{"formula": "MnO", "sg": "R-3m", "case": "-1% biaxial strain in the (0001) plane", "xc": "PBE", "mean atomic volume [Å3/atom]": 10.8, "experimental value": "unstrained MnO (Fm-3m): volume = 10.96 Å³/atom (diffraction)"}
{"formula": "ordered Cd0.4Zn0.6S", "sg": "R3m", "xc": "PET-OMat-S+D3(BJ) (machine-learned potential)", "mean atomic volume [Å3/atom]": 21.6}
{"formula": "Sb2AlP2As", "sg": "I-4m2", "xc": "MACE-MPA-0 (machine-learned potential)", "mean atomic volume [Å3/atom]": 27.1}
{"formula": "hexagonal WO3", "sg": "P6/mmm", "xc": "LDA", "mean atomic volume [Å3/atom]": 14.8, "experimental value": "volume = 14.99 Å³/atom (diffraction)"}